DFT-PBE run on Cd2ZnTe3 in P3m1 finished: calculated maximum bandgap in the neighbourhood of the Fermi energy = 0.572 eV, calculated occupied-unoccupied gap = 0.572 eV
PBE+D3(BJ) run on trigonal Se in P3121, neutral Li interstitial, 27-atom cell finished: calculated maximum bandgap in the neighbourhood of the Fermi energy = 0.945 eV, calculated occupied-unoccupied gap = 0.000 eV; vs experimental value: undoped Se (P3121): band gap = 1.8 eV (298 K)
rev-vdW-DF2 run on Ge₂Sc₂Te₅ in #164, neutral tellurium vacancy (V_Te) (next to 6 Ge), supercell of 36 atoms finished: calculated maximum bandgap in the neighbourhood of the Fermi energy = 0.298 eV, calculated occupied-unoccupied gap = 0.298 eV
PBE+D3 run on ordered Mg₀.₅Zn₀.₅Te in #31, neutral zinc on the tellurium site (Zn_Te) (next to 3 Mg and 1 Zn), supercell of 32 atoms finished: calculated maximum bandgap in the neighbourhood of the Fermi energy = 0.773 eV, calculated occupied-unoccupied gap = 0.644 eV
HSE06@PBE run on ordered MoSe₁.₅Te₀.₅ in #164 finished: calculated maximum bandgap in the neighbourhood of the Fermi energy = 0.883 eV, calculated occupied-unoccupied gap = 0.883 eV; vs experimental value: MoSe1.5Te0.5 (alloy, P63/mmc): optical gap = 1.42 eV (1 layer, photoluminescence peak)
revTPSS run on ordered Bi₂Se₁.₅Te₁.₅ in #8 finished: calculated maximum bandgap in the neighbourhood of the Fermi energy = 0.297 eV, calculated occupied-unoccupied gap = 0.297 eV
DFT-HSE06 run on TiPtSi in #216, platinum-site nickel (Ni_Pt), site fraction 1/8 finished: calculated maximum bandgap in the neighbourhood of the Fermi energy = 1.531 eV, calculated occupied-unoccupied gap = 1.531 eV
PBE0@PBE run on ordered Ga₀.₅Al₀.₅P₀.₅As₀.₅ in #25 finished: calculated maximum bandgap in the neighbourhood of the Fermi energy = 2.491 eV, calculated occupied-unoccupied gap = 2.491 eV
DFT-PBEsol run on NiO in #166, oxygen-site chlorine (Cl_O), site fraction 1/14 (remark: doubtful) finished: calculated maximum bandgap in the neighbourhood of the Fermi energy = 0.538 eV; vs experimental value: undoped NiO (R-3m): band gap = 4.0 eV (powder, O K-edge x-ray emission and absorption)
PBE+D3(BJ) run on InAl2PAs2 in Cm, neutral As vacancy, 30-atom cell finished: calculated maximum bandgap in the neighbourhood of the Fermi energy = 0.879 eV, calculated occupied-unoccupied gap = 0.000 eV
HSEsol run on ordered InAlSe₁.₅Te₁.₅, nanosheet finished: calculated maximum bandgap in the neighbourhood of the Fermi energy = 0.717 eV, calculated occupied-unoccupied gap = 0.717 eV
DFT-PBEsol run on Ga₂AlAs₃ in #8, neutral gallium on the arsenic site (Ga_As) (next to 1 Al and 3 Ga), supercell of 30 atoms finished: calculated maximum bandgap in the neighbourhood of the Fermi energy = 0.550 eV, calculated occupied-unoccupied gap = 0.000 eV
DFT-PBEsol run on ordered Zr₀.₅Ti₀.₅O₂ in #12, titanium-site niobium (Nb_Ti), site fraction 1/6 finished: calculated maximum bandgap in the neighbourhood of the Fermi energy = 3.390 eV, calculated occupied-unoccupied gap = 0.000 eV; vs experimental value: undoped Zr0.5Ti0.5O2 (alloy, Pbcn): band gap = 3.65 eV (diffuse reflectance at room temperature)
DFT-HSE06 run on WSSe, neutral S vacancy in a sheet, 36-atom cell finished: calculated maximum bandgap in the neighbourhood of the Fermi energy = 1.888 eV, calculated occupied-unoccupied gap = 1.888 eV
DFT-HSE06 run on HfTi₂VO₈ in #6 finished: calculated maximum bandgap in the neighbourhood of the Fermi energy = 2.877 eV, calculated occupied-unoccupied gap = 2.877 eV, largest atomic spin magnetic moment = 0.783 μ_B
HSE06@PBE run on Mg₂CdSnO₄ in #6 finished: calculated maximum bandgap in the neighbourhood of the Fermi energy = 1.264 eV, calculated occupied-unoccupied gap = 1.264 eV
DFT-HSE06 run on Al2PAs in R3m, neutral P vacancy, 52-atom cell finished: calculated maximum bandgap in the neighbourhood of the Fermi energy = 1.071 eV, calculated occupied-unoccupied gap = 0.231 eV, total spin moment m_s of the cell = 1 μ_B, largest atomic spin magnetic moment = 0.050 μ_B
DFT-PBEsol run on LiAlSe2 in R-3m finished: calculated maximum bandgap in the neighbourhood of the Fermi energy = 1.703 eV, calculated occupied-unoccupied gap = 1.703 eV; vs experimental value: LiAlSe2 (Pna21): band gap = 3.6 eV (powder, optical band gap)
DFT-PBEsol run on tetragonal scheelite BiVO₄, neutral vanadium vacancy (Vac_V), supercell of 24 atoms (remark: doubtful) finished: calculated maximum bandgap in the neighbourhood of the Fermi energy = 0.428 eV
HSEsol run on ScAlO3 in R3c, In substituting for Al, 1 in 8 finished: calculated maximum bandgap in the neighbourhood of the Fermi energy = 6.611 eV, calculated occupied-unoccupied gap = 6.611 eV
DFT-r2SCAN run on SnSi3O8 in Immm, neutral Si vacancy (site 1 of 2), 36-atom cell finished: calculated maximum bandgap in the neighbourhood of the Fermi energy = 3.933 eV, calculated occupied-unoccupied gap = 0.000 eV
HSE06@PBE run on orthorhombic NaH₂N finished: calculated maximum bandgap in the neighbourhood of the Fermi energy = 3.305 eV, calculated occupied-unoccupied gap = 3.305 eV
r2SCAN+D4 run on TeSe in #3 finished: calculated maximum bandgap in the neighbourhood of the Fermi energy = 0.396 eV, calculated occupied-unoccupied gap = 0.396 eV; vs experimental value: Se0.5Te0.5 (alloy, P3121): optical gap = 0.75 eV (approximate, nominal composition, optical absorption)
HSE03 run on MoSe₂, selenium-site phosphorus (P_Se) in a sheet, dopant: P, 4.17% finished: calculated maximum bandgap in the neighbourhood of the Fermi energy = 1.554 eV, calculated occupied-unoccupied gap = 0.212 eV, largest atomic spin magnetic moment = 0.212 μ_B
DFT (LDA) run on ordered W₀.₇₅Mo₀.₂₅S₀.₂₅Se₁.₇₅ in #156, neutral selenium vacancy (V_Se) (site 4 of 7), supercell of 36 atoms finished: calculated maximum bandgap in the neighbourhood of the Fermi energy = 0.488 eV, calculated occupied-unoccupied gap = 0.488 eV
MS2 run on Cd2SSe in P3m1, Ag substituting for Cd (site 2 of 6), 16.7% Ag finished: calculated maximum bandgap in the neighbourhood of the Fermi energy = 0.397 eV, calculated occupied-unoccupied gap = 0.000 eV
DFT-PBEsol run on nitratine (NaNO₃) in #167, sodium-site cadmium (Cd_Na), site fraction 1/8 (remark: doubtful: the moment doesn't fit the electron count, so bands are partly filled on this k-mesh) finished: calculated maximum bandgap in the neighbourhood of the Fermi energy = 2.686 eV, calculated occupied-unoccupied gap = 0.000 eV
PBE0 run on cubic K₂SiF₆ in #225 finished: calculated maximum bandgap in the neighbourhood of the Fermi energy = 10.71 eV, calculated occupied-unoccupied gap = 10.71 eV; vs experimental value: optical gap = 9.6 eV (powder, 7.3 K, exciton peak in synchrotron VUV luminescence excitation spectrum)
HSE06@PBE run on PbF₄ in #139, neutral lead vacancy (V_Pb), supercell of 25 atoms finished: calculated maximum bandgap in the neighbourhood of the Fermi energy = 3.226 eV, calculated occupied-unoccupied gap = 3.226 eV, total spin moment m_s of the cell = 4 μ_B, largest atomic spin magnetic moment = 0.787 μ_B
HSEsol run on ordered AlIn₀.₅Ga₀.₅O₃ in #164, oxygen-site chlorine (Cl_O) (next to 1 Al and 3 Ga), dopant: Cl, 16.7% finished: calculated maximum bandgap in the neighbourhood of the Fermi energy = 1.365 eV, calculated occupied-unoccupied gap = 0.000 eV
DFT-r2SCAN run on ordered Mg₀.₅Zn₀.₅O in #26, zinc-site silver (Ag_Zn), site fraction 1/8 finished: calculated maximum bandgap in the neighbourhood of the Fermi energy = 1.958 eV, calculated occupied-unoccupied gap = 0.000 eV; vs experimental value: Mg0.5Zn0.5O (alloy): band gap = 4.5 eV (film)
DFT-PBE run on MgZn₂O₃ in #156 finished: calculated maximum bandgap in the neighbourhood of the Fermi energy = 1.238 eV, calculated occupied-unoccupied gap = 1.238 eV; vs experimental value: MgZn2O3 (alloy, P63mc): band gap = 3.99 eV (film, optical transmission)